Simulation summary

AgCuClBr (P3m1), (11-20) face, 4.0-Å-thick slab / DFT (PBEsol) / surface energy per unit area: 0.1 J m⁻²
YGa2 (P6/mmm) / DFT (PBE) / ΔHf: -0.6 eV/atom; vs expt.: formation enthalpy -204 kJ/mol (give or take 0.024, by direct synthesis calorimetry)
HfSe2, neutral V_Hf in a sheet, 36-atom supercell, Hf-rich conditions / DFT-LDA (remark: doubtful: it includes the strain energy of another functional's geometry) / E_form: 7.2 eV
CoNi3Si4 (Pm), +2% biaxial strain in the (100) plane, indexed on the ordered cell / DFT-LDA / D(E) averaged from about 0.4 eV below to about 0.4 eV above EF: 0.308 states/eV per atom